RbLiCuAs in P21/m, +1% biaxial strain in the (001) plane / r2SCAN meta-GGA / volume: 25.7 Å³/atom
C10H9NO2 in P2_1, at 2 GPa / rVV10 / volume: 8.5 Å³/atom [observed: C10H9NO2 (P21) at ambient pressure: volume 9.85 Å³/atom (294 K, diffraction)]